Computed values

Calculations on rhombohedral Ga₃Fe₄Ge [R3, No. 146] with MACE-MPA-0 (machine-learned potential) yield an incompressibility of 137 GPa.
With PBEsol, we obtain for CuCoSnSe4 [Imma] (on the lattice of CuCoSnS4) an incompressibility of 165 GPa.
Calculations on scheelite-type WPbO₄ with MACE-MPA-0 (machine-learned potential) yield an incompressibility of 73 GPa. When it is measured, the bulk modulus is 67 GPa.
Calculations on orthorhombic CoCr₃ [Cmcm, No. 63] with PET-OMat-S (machine-learned potential) yield an incompressibility of 154 GPa.
Calculations on monoclinic ZnCoCa₂O₆ [C2/m, No. 12] with PET-OMat-S (machine-learned potential) yield an incompressibility of 131 GPa.
Calculations on Co2Rh3NiAl6 [Pm] with PET-OMat-S (machine-learned potential) yield an incompressibility of 176 GPa.
Calculations on tetragonal Tl₄Fe₅Mn [P4/mmm, No. 123] with PET-OMat-S (machine-learned potential) (remark: doubtful: it relaxed to a cell whose proportions differ from the given one's by over 8%) yield an incompressibility of 66 GPa.
Calculations on Ta5VSi4 [P4/m] with PET-OMat-S (machine-learned potential) yield an incompressibility of 202 GPa.
Calculations on TiGaBr6 [R-3] with LDA yield an incompressibility of 36 GPa.
Calculations on IrNiCu2 [C2/m] with PET-OMat-S (machine-learned potential) yield an incompressibility of 195 GPa.
Calculations on trigonal CdBa₂S₃ [P3̄m1, No. 164] with r2SCAN yield an incompressibility of 53 GPa.
Calculations on monoclinic Au₄PtCr₃ [P2/m, No. 10] with PET-OMat-S (machine-learned potential) yield an incompressibility of 135 GPa.
With PBEsol, we obtain for AgNi3Al4 [P4/mmm] an incompressibility of 156 GPa.
Calculations on orthorhombic Ag₂Te [Cmcm, No. 63] with HSE06 (remark: doubtful: it relaxed to a cell whose proportions differ from the given one's by over 8%) yield an incompressibility of 20 GPa. In experiments on Ag2Te (monoclinic beta-Ag2Te, P21/c), the bulk modulus is 66.48 GPa (powder, 300 K, high-pressure XRD).
With PBEsol, we obtain for orthorhombic InPd₄Ni [Cmmm, No. 65] an incompressibility of 183 GPa.
Calculations on monoclinic Sn₅GeSe₆ [C2/m, No. 12] with MACE-MPA-0 (machine-learned potential) yield an incompressibility of 48 GPa.